Q: What does a Pourbaix diagram (r²SCAN, with tabulated energies of ions and oxides) give for cubic Bi₁₂WO₂₀ in I23 (pH: 7)?
A: The thermodynamic driving force for aqueous decomposition at pH 7 and a potential of 1.23 V is 0.13 eV per atom, the fraction of non-O, non-H atoms dissolved or released as gas at pH 7 and 1.23 V is 0.00 % and the volume ratio of oxygen-containing solid products to the parent phase at pH 7 and 1.23 V is 1.0.